First-principles data

Within DFT (r2SCAN), the (0001) surface of DyMg2Cu9 in P63/mmc is found to have an E_vac − EF of 3.6 eV.
L21 Co2GaNb was studied in r2SCAN+rVV10, where its formation energy per atom equals -0.4 eV/atom.
Within DFT (r2SCAN), O3-NaRhO2 in R-3m is found to have a theoretical smallest direct band-gap energy Eg,dir of 1.84 eV. When it is measured, the band gap is 1.8 eV (298 K, UV-vis diffuse reflectance).
Within DFT (r2SCAN), the (20-21) surface of HfZr3N2 in P-3m1 is found to have a surface energy of 1.7 J m⁻².
Within the study of a defect in HSE06 (with r2SCAN's lattice and size correction), Sc on Ti's site in Sc2TiO5 in Cmc21 is found to have a HSE06 donor ionization energy of 4.07 eV, a defect acceptor ionization energy EA − EV calculated with HSE06 of 0.96 eV and a HSE06 depth of the defect's deepest level from the nearer band edge of 0.96 eV.
Within r2SCAN+U+rVV10, the (310) face of normal spinel CoGa2O4 (remark: may be polar) is found to have a surface energy of 1.8 J m⁻².
Within r2SCAN+rVV10, hexagonal La2Ni2Te in No. 187 is found to have a ρ of 6.97 g/cm3, an energy relative to competing phases of 55 meV atom⁻¹, an E_coh of 5.00 eV/atom and a DOS at EF of 0.96 per eV per atom.
Within DFT (r2SCAN), orthorhombic BiGdSe3 in No. 62 (remark: the magnetic order is undecided) is found to have a max. atomic moment of 7.01 Bohr magnetons, a μ0M of 0.00 T and an energy gain of the FM state over the most stable alternative spin configuration of -1 meV per magnetic atom.